hexagonal GaP, +1.5% biaxial strain parallel to (10-10), zero out-of-plane strain by HSE -> theoretical Eg 2.07 eV [experiment: GaP (P63mc): band gap = 2.19 eV (nanostructure, film, 10 K, photoluminescence excitation)]
Ag2CuAl (P4/mmm, #123) by HSE -> theoretical Eg 0.00 eV